{"compound": "MnGeO4", "space_group": "Cmmm", "method": "r2SCAN, quasi-harmonic to first order", "αV/3 at room temperature (r2SCAN) [10⁻⁶/K]": 5.1, "linear thermal expansivity α averaged from 300 K to 1000 K using the r2SCAN meta-GGA [10⁻⁶/K]": 6.8, "average Grüneisen parameter at room temperature (r2SCAN)": 1.22, "r2SCAN thermal pressure coefficient at room temperature [MPa/K]": 3.73}
{"compound": "B3 AlP", "method": "r2SCAN, quasi-harmonic to first order", "αV/3 at room temperature (r2SCAN) [10⁻⁶/K]": 3.5, "linear thermal expansivity α averaged from 300 K to 1000 K using the r2SCAN meta-GGA [10⁻⁶/K]": 4.5, "average Grüneisen parameter at room temperature (r2SCAN)": 0.56, "r2SCAN thermal pressure coefficient at room temperature [MPa/K]": 0.93, "experimental value": "linear thermal expansion coefficient 4.5 10⁻⁶/K (300 K)"}
{"compound": "Al3Re4", "space_group": "P4/nmm, #129", "method": "r2SCAN, quasi-harmonic to first order", "αV/3 at room temperature (r2SCAN) [10⁻⁶/K]": 6.0, "linear thermal expansivity α averaged from 300 K to 1000 K using the r2SCAN meta-GGA [10⁻⁶/K]": 6.6, "average Grüneisen parameter at room temperature (r2SCAN)": 1.68, "r2SCAN thermal pressure coefficient at room temperature [MPa/K]": 4.39}
{"compound": "Al5Sc3O12", "space_group": "Ia-3d, #230", "method": "r2SCAN, quasi-harmonic to first order", "αV/3 at room temperature (r2SCAN) [10⁻⁶/K]": 8.3, "linear thermal expansivity α averaged from 300 K to 1000 K using the r2SCAN meta-GGA [10⁻⁶/K]": 10.0, "average Grüneisen parameter at room temperature (r2SCAN)": 1.66, "r2SCAN thermal pressure coefficient at room temperature [MPa/K]": 4.71}
{"compound": "Cs2KCrF6", "space_group": "Fm-3m", "method": "r2SCAN, quasi-harmonic to first order", "αV/3 at room temperature (r2SCAN) [10⁻⁶/K]": 25.5, "average Grüneisen parameter at room temperature (r2SCAN)": 1.49, "r2SCAN thermal pressure coefficient at room temperature [MPa/K]": 2.99}
{"compound": "TbReCo", "space_group": "Cmcm", "method": "r2SCAN, quasi-harmonic to first order", "αV/3 at room temperature (r2SCAN) [10⁻⁶/K]": 7.9, "linear thermal expansivity α averaged from 300 K to 1000 K using the r2SCAN meta-GGA [10⁻⁶/K]": 8.1, "average Grüneisen parameter at room temperature (r2SCAN)": 1.34, "r2SCAN thermal pressure coefficient at room temperature [MPa/K]": 3.17}
{"compound": "ZnBeO2", "space_group": "I-42d", "method": "r2SCAN, quasi-harmonic to first order", "αV/3 at room temperature (r2SCAN) [10⁻⁶/K]": 5.4, "linear thermal expansivity α averaged from 300 K to 1000 K using the r2SCAN meta-GGA [10⁻⁶/K]": 7.8, "average Grüneisen parameter at room temperature (r2SCAN)": 0.93, "r2SCAN thermal pressure coefficient at room temperature [MPa/K]": 2.82}
{"compound": "Zn5Cu6Mg", "space_group": "P-3m1, #164", "method": "r2SCAN, quasi-harmonic to first order", "αV/3 at room temperature (r2SCAN) [10⁻⁶/K]": 20.0, "average Grüneisen parameter at room temperature (r2SCAN)": 2.28, "r2SCAN thermal pressure coefficient at room temperature [MPa/K]": 7.02}
{"compound": "Ga2ZnLi4", "space_group": "R3m, #160", "method": "r2SCAN, quasi-harmonic to first order", "αV/3 at room temperature (r2SCAN) [10⁻⁶/K]": 29.7, "average Grüneisen parameter at room temperature (r2SCAN)": 1.47, "r2SCAN thermal pressure coefficient at room temperature [MPa/K]": 3.66}
{"compound": "aragonite-type NdBO3", "method": "r2SCAN, quasi-harmonic to first order", "αV/3 at room temperature (r2SCAN) [10⁻⁶/K]": 11.7, "average Grüneisen parameter at room temperature (r2SCAN)": 1.76, "r2SCAN thermal pressure coefficient at room temperature [MPa/K]": 4.09, "r2SCAN a-axis CTE at room temperature [10⁻⁶/K]": 18.4, "coefficient of thermal expansion αb in the b direction at room temperature calculated with r2SCAN [10⁻⁶/K]": 9.4, "axial thermal expansivity (1/c)(dc/dT) at room temperature from the r2SCAN meta-GGA [10⁻⁶/K]": 7.4}
{"compound": "Mg2SiO4", "space_group": "P-3m1, #164", "method": "r2SCAN, quasi-harmonic to first order", "αV/3 at room temperature (r2SCAN) [10⁻⁶/K]": 9.6, "linear thermal expansivity α averaged from 300 K to 1000 K using the r2SCAN meta-GGA [10⁻⁶/K]": 11.5, "average Grüneisen parameter at room temperature (r2SCAN)": 1.26, "r2SCAN thermal pressure coefficient at room temperature [MPa/K]": 3.35, "experimental value": "Mg2SiO4 (Pnma): Grüneisen parameter 1.154 (298 K); Mg2SiO4 (forsterite, Pnma): linear thermal expansion coefficient 9.8 10⁻⁶/K (ceramic, mean up to 200 C)"}
{"compound": "Nb3HfO6", "space_group": "R-3, #148", "method": "r2SCAN, quasi-harmonic to first order", "αV/3 at room temperature (r2SCAN) [10⁻⁶/K]": 3.6, "linear thermal expansivity α averaged from 300 K to 1000 K using the r2SCAN meta-GGA [10⁻⁶/K]": 4.6, "average Grüneisen parameter at room temperature (r2SCAN)": 0.71, "r2SCAN thermal pressure coefficient at room temperature [MPa/K]": 1.61}
{"compound": "BeGaBO4", "space_group": "I-4", "method": "r2SCAN, quasi-harmonic to first order", "αV/3 at room temperature (r2SCAN) [10⁻⁶/K]": 3.3, "linear thermal expansivity α averaged from 300 K to 1000 K using the r2SCAN meta-GGA [10⁻⁶/K]": 5.6, "average Grüneisen parameter at room temperature (r2SCAN)": 0.65, "r2SCAN thermal pressure coefficient at room temperature [MPa/K]": 1.73}
{"compound": "Al2ZnS4", "space_group": "I-4, #82", "method": "r2SCAN, quasi-harmonic to first order", "αV/3 at room temperature (r2SCAN) [10⁻⁶/K]": 6.8, "linear thermal expansivity α averaged from 300 K to 1000 K using the r2SCAN meta-GGA [10⁻⁶/K]": 7.8, "average Grüneisen parameter at room temperature (r2SCAN)": 0.62, "r2SCAN thermal pressure coefficient at room temperature [MPa/K]": 1.04}
{"compound": "FeSi-type RuSi", "method": "r2SCAN, quasi-harmonic to first order", "αV/3 at room temperature (r2SCAN) [10⁻⁶/K]": 5.6, "linear thermal expansivity α averaged from 300 K to 1000 K using the r2SCAN meta-GGA [10⁻⁶/K]": 6.1, "average Grüneisen parameter at room temperature (r2SCAN)": 1.34, "r2SCAN thermal pressure coefficient at room temperature [MPa/K]": 3.64}
{"compound": "ZnCu2Mg", "space_group": "Fm-3m, #225", "method": "r2SCAN, quasi-harmonic to first order", "αV/3 at room temperature (r2SCAN) [10⁻⁶/K]": 21.3, "average Grüneisen parameter at room temperature (r2SCAN)": 2.19, "r2SCAN thermal pressure coefficient at room temperature [MPa/K]": 6.32}
{"compound": "BiMg23La6", "space_group": "Fm-3m, #225", "method": "r2SCAN, quasi-harmonic to first order", "αV/3 at room temperature (r2SCAN) [10⁻⁶/K]": 16.5, "linear thermal expansivity α averaged from 300 K to 1000 K using the r2SCAN meta-GGA [10⁻⁶/K]": 17.3, "average Grüneisen parameter at room temperature (r2SCAN)": 1.28, "r2SCAN thermal pressure coefficient at room temperature [MPa/K]": 1.90}
{"compound": "Be6SiO8", "space_group": "P-42m, #111", "method": "r2SCAN, quasi-harmonic to first order", "αV/3 at room temperature (r2SCAN) [10⁻⁶/K]": 4.6, "linear thermal expansivity α averaged from 300 K to 1000 K using the r2SCAN meta-GGA [10⁻⁶/K]": 7.7, "average Grüneisen parameter at room temperature (r2SCAN)": 0.90, "r2SCAN thermal pressure coefficient at room temperature [MPa/K]": 2.59}
{"compound": "Os3W", "space_group": "P6_3/mmc, #194", "method": "r2SCAN, quasi-harmonic to first order", "αV/3 at room temperature (r2SCAN) [10⁻⁶/K]": 5.2, "linear thermal expansivity α averaged from 300 K to 1000 K using the r2SCAN meta-GGA [10⁻⁶/K]": 5.5, "average Grüneisen parameter at room temperature (r2SCAN)": 2.22, "r2SCAN thermal pressure coefficient at room temperature [MPa/K]": 6.17}
{"compound": "MnLaAsO6", "space_group": "P312, #149", "method": "r2SCAN, quasi-harmonic to first order", "αV/3 at room temperature (r2SCAN) [10⁻⁶/K]": 3.9, "linear thermal expansivity α averaged from 300 K to 1000 K using the r2SCAN meta-GGA [10⁻⁶/K]": 5.2, "average Grüneisen parameter at room temperature (r2SCAN)": 0.76, "r2SCAN thermal pressure coefficient at room temperature [MPa/K]": 1.86}
{"compound": "MnNiZn", "space_group": "Cmcm", "method": "r2SCAN, quasi-harmonic to first order", "αV/3 at room temperature (r2SCAN) [10⁻⁶/K]": 14.8, "linear thermal expansivity α averaged from 300 K to 1000 K using the r2SCAN meta-GGA [10⁻⁶/K]": 15.5, "average Grüneisen parameter at room temperature (r2SCAN)": 1.85, "r2SCAN thermal pressure coefficient at room temperature [MPa/K]": 5.78}
{"compound": "AlIr3Y2", "space_group": "R-3m, #166", "method": "r2SCAN, quasi-harmonic to first order", "αV/3 at room temperature (r2SCAN) [10⁻⁶/K]": 8.9, "linear thermal expansivity α averaged from 300 K to 1000 K using the r2SCAN meta-GGA [10⁻⁶/K]": 9.4, "average Grüneisen parameter at room temperature (r2SCAN)": 2.04, "r2SCAN thermal pressure coefficient at room temperature [MPa/K]": 4.53}
{"compound": "C40 TaSi2", "space_group": "P6222", "method": "r2SCAN, quasi-harmonic to first order", "αV/3 at room temperature (r2SCAN) [10⁻⁶/K]": 7.0, "linear thermal expansivity α averaged from 300 K to 1000 K using the r2SCAN meta-GGA [10⁻⁶/K]": 7.7, "average Grüneisen parameter at room temperature (r2SCAN)": 1.59, "r2SCAN thermal pressure coefficient at room temperature [MPa/K]": 4.01, "experimental value": "linear thermal expansion coefficient 8.8 10⁻⁶/K (298 K)"}
{"compound": "CoYC", "space_group": "P4_2/mmc, #131", "method": "r2SCAN, quasi-harmonic to first order", "αV/3 at room temperature (r2SCAN) [10⁻⁶/K]": 5.7, "linear thermal expansivity α averaged from 300 K to 1000 K using the r2SCAN meta-GGA [10⁻⁶/K]": 6.7, "average Grüneisen parameter at room temperature (r2SCAN)": 1.01, "r2SCAN thermal pressure coefficient at room temperature [MPa/K]": 2.23}
{"compound": "PdZn2O3", "space_group": "P-4m2, #115", "method": "r2SCAN, quasi-harmonic to first order", "αV/3 at room temperature (r2SCAN) [10⁻⁶/K]": 4.0, "linear thermal expansivity α averaged from 300 K to 1000 K using the r2SCAN meta-GGA [10⁻⁶/K]": 5.6, "average Grüneisen parameter at room temperature (r2SCAN)": 0.68, "r2SCAN thermal pressure coefficient at room temperature [MPa/K]": 1.85}
{"compound": "BiSrK", "space_group": "Pnma, #62", "method": "r2SCAN, quasi-harmonic to first order", "αV/3 at room temperature (r2SCAN) [10⁻⁶/K]": 21.0, "average Grüneisen parameter at room temperature (r2SCAN)": 1.18, "r2SCAN thermal pressure coefficient at room temperature [MPa/K]": 1.14}
{"compound": "AgYO2", "space_group": "P6_3/mmc, #194", "method": "r2SCAN, quasi-harmonic to first order", "αV/3 at room temperature (r2SCAN) [10⁻⁶/K]": 3.7, "linear thermal expansivity α averaged from 300 K to 1000 K using the r2SCAN meta-GGA [10⁻⁶/K]": 4.8, "average Grüneisen parameter at room temperature (r2SCAN)": 0.58, "r2SCAN thermal pressure coefficient at room temperature [MPa/K]": 1.22}
{"compound": "MnNi2Ge3", "space_group": "Pnma", "method": "r2SCAN, quasi-harmonic to first order", "αV/3 at room temperature (r2SCAN) [10⁻⁶/K]": 13.2, "linear thermal expansivity α averaged from 300 K to 1000 K using the r2SCAN meta-GGA [10⁻⁶/K]": 13.9, "average Grüneisen parameter at room temperature (r2SCAN)": 1.59, "r2SCAN thermal pressure coefficient at room temperature [MPa/K]": 4.42}
{"compound": "GaLaBaO4", "space_group": "P2_12_12_1, #19", "method": "r2SCAN, quasi-harmonic to first order", "αV/3 at room temperature (r2SCAN) [10⁻⁶/K]": 10.7, "linear thermal expansivity α averaged from 300 K to 1000 K using the r2SCAN meta-GGA [10⁻⁶/K]": 11.7, "average Grüneisen parameter at room temperature (r2SCAN)": 1.48, "r2SCAN thermal pressure coefficient at room temperature [MPa/K]": 3.32}
{"compound": "HfBeO3", "space_group": "R-3c, #167", "method": "r2SCAN, quasi-harmonic to first order", "αV/3 at room temperature (r2SCAN) [10⁻⁶/K]": 2.7, "linear thermal expansivity α averaged from 300 K to 1000 K using the r2SCAN meta-GGA [10⁻⁶/K]": 4.0, "average Grüneisen parameter at room temperature (r2SCAN)": 0.63, "r2SCAN thermal pressure coefficient at room temperature [MPa/K]": 1.69}
{"compound": "calcite-type CrBO3", "method": "r2SCAN, quasi-harmonic to first order", "αV/3 at room temperature (r2SCAN) [10⁻⁶/K]": 4.8, "linear thermal expansivity α averaged from 300 K to 1000 K using the r2SCAN meta-GGA [10⁻⁶/K]": 6.4, "average Grüneisen parameter at room temperature (r2SCAN)": 1.03, "r2SCAN thermal pressure coefficient at room temperature [MPa/K]": 2.89, "experimental value": "linear thermal expansion coefficient 6 10⁻⁶/K (powder, 295 to 903 K, high-temperature X-ray diffraction)"}
{"compound": "LuCuO2", "space_group": "R-3m", "method": "r2SCAN, quasi-harmonic to first order", "αV/3 at room temperature (r2SCAN) [10⁻⁶/K]": 2.0, "linear thermal expansivity α averaged from 300 K to 1000 K using the r2SCAN meta-GGA [10⁻⁶/K]": 3.1, "average Grüneisen parameter at room temperature (r2SCAN)": 0.33, "r2SCAN thermal pressure coefficient at room temperature [MPa/K]": 0.77, "r2SCAN a-axis CTE at room temperature [10⁻⁶/K]": 3.6, "coefficient of thermal expansion αb in the b direction at room temperature calculated with r2SCAN [10⁻⁶/K]": 3.6}